Computed values

Task: estimate the r2SCAN+U result for MnSO₄ in Pmn2₁, #31.
Answer: max. atomic moment 4.26 μB, net magnetization 0.00 T and lowest energy among non-FM spin configurations, referenced to FM -9 meV per magnetic atom
As measured, MnSO4 (Cmcm) has an ordered moment of 4.8 μB (for Mn, 4.2 K, neutron powder diffraction).

Task: estimate the r2SCAN+rVV10 result for ZnCo₄S₅ in R3m, #160.
Answer: max. atomic moment 2.21 μB, net magnetization 0.00 T and lowest energy among non-FM spin configurations, referenced to FM -172 meV per magnetic atom

Q: What does DFT (r2SCAN) give for ScMgNi₂H₆ in Amm2, #38 (remark: the magnetic order is undecided)?
A: The max. atomic moment is 0.48 μB, the net magnetization is 0.17 T, the magnitude of the spin polarisation P at the Fermi energy is 22 % and the lowest energy among non-FM spin configurations, referenced to FM is 2 meV per magnetic atom.

Task: estimate the DFT (r2SCAN) result for BaGdCuTe3 in Cmcm.
Answer: compression modulus 38 GPa